argutite (GeO2) by DFT-r2SCAN → calculated smallest direct gap 1.902 eV; vs experimental value: band gap 4.68 eV (rutile, 10 K, optical absorption)
SnSSe (space group #156), nanosheet, 2 layers by HSE06@PBE → calculated smallest direct gap 1.844 eV
SnZrSSe3 (space group #8) by r2SCAN+rVV10 → calculated smallest direct gap 0.875 eV
ilmenite-type SnZnO3(0001) slab (space group #148), 4.8 Å film by DFT (LDA) → calculated smallest direct gap 2.337 eV; vs experimental value: bulk SnZnO3 (R-3): band gap 3.7 eV (powder, optical absorption)
K2PtH4 (space group I4/mmm), (100) surface, 5.7 Å film by PBE0@PBE → calculated smallest direct gap 5.079 eV
strontium calcium osmium hydride (SrCaOsH6) (space group #216), (110)-oriented surface, 5.2 Å film by PW91 → calculated smallest direct gap 1.997 eV
AlGaAsSb (space group #156) by HSE06@PBE → calculated smallest direct gap 0.869 eV
BP, (110) film, about 10 Å thick by WC → calculated smallest direct gap 1.458 eV
YTeF (space group R-3m), (11-20) surface, 6.1 Å film by DFT-PBEsol → calculated smallest direct gap 1.130 eV
BiSbTe3 (space group #10), nanosheet, 1 layer by PBE0@PBE → calculated smallest direct gap 1.981 eV
magnesium mercury sulfide (MgHg2S3) (space group #156) by DFT-PBEsol → calculated smallest direct gap 0.211 eV
indium gallium scandium nitride (InGa2ScN4) (space group #156), (11-20)-oriented surface, 8.4 Å film by DFT (LDA) → calculated smallest direct gap 1.398 eV
GaAlN2, (11-20) film, about 8 Å thick by DFT-PBEsol → calculated smallest direct gap 2.142 eV
lead tin selenide (Pb4SnSe5) (space group #139) by DFT-HSE06 (remark: doubtful: the k-points may have missed a band edge, or a crossing of bands) → calculated smallest direct gap 0.366 eV
gallium aluminum nitride (Ga3AlN4) (space group #156), (11-20)-oriented surface, 6.3 Å film by PBE0@PBE → calculated smallest direct gap 4.055 eV; vs experimental value: Ga3AlN4 (alloy, P63mc): band gap 3.95 eV (film, 106 nm, 300 K, spectroscopic ellipsometry)
cadmium magnesium telluride (CdMgTe2) (space group #156), (11-20)-oriented surface, 7.0 Å film by DFT-PBE → calculated smallest direct gap 2.101 eV
indium gallium aluminum phosphide (In2GaAlP4) (space group #8), (010)-oriented surface, 10.0 Å film by DFT-HSE06 → calculated smallest direct gap 2.150 eV
lead tin oxide (PbSnO2) (space group #99), nanosheet, 1 layer by rev-vdW-DF2 → calculated smallest direct gap 2.459 eV
lithium tin nitride (Li2SnN2) (space group #164), (10-11)-oriented surface, 5.1 Å film by PBE0@PBE → calculated smallest direct gap 2.745 eV
scandium aluminum nitride (ScAlN2), (110)-cut slab, about 8 Å thick ({100} on the underlying cubic axes), with Lu for the outermost Sc by DFT-PBEsol → calculated smallest direct gap 0.598 eV
InGaNSb (space group P3m1), (11-20) surface, 7.7 Å film by DFT-PBE → calculated smallest direct gap 0.375 eV
lithium hafnium oxide (Li2HfO3) (space group #12), (100)-oriented surface, 4.7 Å film by DFT-PBEsol → calculated smallest direct gap 4.584 eV
gallium aluminum phosphide (GaAl2P3) (space group #156), (11-20)-oriented surface, 9.7 Å film by DFT-r2SCAN → calculated smallest direct gap 1.500 eV
CdPbSSe(11-20) slab (space group #160), 4.2 Å film by BLYP → calculated smallest direct gap 1.913 eV
LiCl, (110) film, about 7 Å thick, with Ag for the outermost Li by HSE06@PBE → calculated smallest direct gap 3.836 eV
magnesium zinc selenide (MgZnSe2) (space group #156), (11-20)-oriented surface, 6.1 Å film by DFT-PBEsol → calculated smallest direct gap 2.496 eV
ZrTiO4 (space group C2/m) by DFT (LDA) → calculated smallest direct gap 3.339 eV; vs experimental value: ZrTiO4 (alloy, Pbcn): band gap 3.65 eV (diffuse reflectance at room temperature)
Mg2AsI (space group #160) by GLLB-SC → calculated smallest direct gap 2.250 eV
indium gallium aluminum nitride (InGaAlN3) (space group #4), (001)-oriented surface, 14.7 Å film by DFT-r2SCAN → calculated smallest direct gap 2.050 eV
Al3BAs4 (space group R3m), (11-20) surface, 3.8 Å film by DFT-HSE06 → calculated smallest direct gap 2.406 eV
PbBr2 (space group P-3m1) by PBE0@PBE → calculated smallest direct gap 4.068 eV; vs experimental value: PbBr2 (Pnma): band gap 4.1 eV (8 K, two-photon excitation spectroscopy)
Al5PAs4 (space group #160) by HSE03 → calculated smallest direct gap 2.524 eV